{"formula": "ZrIrBe", "sg": "Pnma, No. 62", "xc": "DFT-r2SCAN", "density [g/cc]": 10.92, "energy relative to competing phases [meV/atom]": 48, "energy of cohesion [eV/atom]": 6.33, "density of states at the Fermi energy [per eV per atom]": 0.59}
{"formula": "MgO2 (magnesium peroxide)", "sg": "P6_3/mmc, No. 194", "xc": "HSE06, of the electrons alone, at long wavelengths", "optical anisotropy Δn": 0.263, "index of refraction (n)": 1.656}
{"formula": "Cr2S3", "sg": "R-3c", "xc": "r²SCAN+rVV10", "net spin moment [Bohr magnetons per atom]": 1.20}
{"formula": "NaTi2N3", "sg": "Cmc2_1, No. 36", "xc": "DFT-r2SCAN", "pressure derivative of the average refractive index (dn/dP) [10⁻³ per GPa]": 1.34, "stress-optical constant C_max [per TPa]": 11.19, "largest longitudinal-mode acousto-optic figure of merit [10⁻¹⁵ s³/kg]": 3.08, "maximum Brillouin figure of merit n⁷p²/(ρv) [10⁻⁹ m² s/kg]": 178.4}
{"formula": "ThMn12-type titanium beryllide", "xc": "r²SCAN, from the Fermi surface", "average Drude plasma frequency [eV]": 5.16}
{"formula": "La2GeI2", "sg": "P-3m1, No. 164", "xc": "DFT-PBE", "net spin moment [Bohr magnetons per atom]": 0.00}
{"formula": "NbO", "sg": "Pm-3m", "xc": "PBEsol, fully quasi-harmonic", "mean linear thermal expansion coefficient at 300 K (full QHA, PBEsol) [×10⁻⁶ K⁻¹]": 5.4, "measured": "linear thermal expansion coefficient = 4.8 10⁻⁶/K (295 to 1123 K, quoted in a table)"}
{"formula": "Ga6Ge2SiS3", "sg": "Pna2_1, No. 33", "xc": "DFT-HSE06", "theoretical bandgap [eV]": 1.81}